Compound  Symmetry  Case  Functional  Theoretical E_gap [eV]  measured
Sr3Li  Pm-3m  -  WC  0.00  -
TiWCAs  P-6m2  -  HSE06  0.00  -
InGa2AsSb2  P3m1  -4.5% biaxial strain in the (10-10) plane, other dimensions held  HISS  0.00  -
Mn2GaC MAX phase  P63/mmc  -  HSE06  0.00  -
GaAl2PSb2  P3m1  -  HSE06  0.22  -
Cd3Hg2Se2Te3  R3m  -  BEEF-vdW  0.00  -
SbRh3  Pm-3m  +2.4% equibiaxial strain in (001)  HSE06  0.00  -
Fr2AsOCl4F  I4mm  -1.6% [001] uniaxial strain  HSEsol  3.43  -
Fr2AgInCl6  Fm-3m  -  HSE06  2.47  -
InGa2  Fd-3m  -  HSE06  0.00  -
NbRu3  I4/mmm  constrained to the NbAl3 lattice  LAK  0.00  unstrained NbRu3 (phase not stated): band gap = 0 eV (a metal, no gap)
Y2CS  R3m  -1.5% equibiaxial strain in (11-20)  GGA-PBEsol  0.16  -
ordered LaIn0.5Ga0.5O3  R-3  -  PBE0  5.76  -
CdGeIn4O8  R3m  -  LDA  0.24  -
FeMn3B2  Fmm2  -  HSE12s  0.00  -
Nb2N  P63/mmc  on the lattice of Mo2N  GGA-PBEsol  0.00  unstrained Nb2N (hexagonal, P63/mmc): band gap = 0 eV (a metal, no gap)
KLi2Cu3P2  R-3m  -  HSE06  0.97  -
Rh2Ni2Mg3In  Fmmm  +1.5% equibiaxial strain in (100)  HSE03  0.00  -
MnNi3Ga2  P-3m1  -0.75% equibiaxial strain in (0001)  r²SCAN+rVV10  0.00  -
AcScSeO6  P312  -  HSE12+SOC  4.46  -
K2Li2PtO4  C2/m  +0.5% uniaxial strain along [001]  HSE06  3.15  -
SrIrRhS6  P312  -  GGA-PBEsol  0.00  -
Cs2HgS2  I4/mmm  -  r²SCANh  3.07  -
MgBeGe2As3P  P1  -  HSE06  1.33  -
FeBi2  Pnnm  -  r²SCAN+rVV10  0.00  -
CaNiGa6  P4/mmm  -  r²SCAN  0.00  -
AuGeAs  R3m  -  GW (G0W0@r²SCAN)  1.08  -
Al3BN4  P-43m  under 3 GPa pressure  GGA-PBEsol  3.25  -
B4NAs2Bi  I-4  -  GGA-PBEsol  0.33  -
RuSi  P21/c  -  HSE12s  0.00  RuSi (P213): band gap = 0.26 eV (electrical transport)
LaAuAl  P-62m  constrained to the LaNiAl lattice  HSE06  0.00  -
HfAuCuAl  F-43m  -  HISS  0.00  -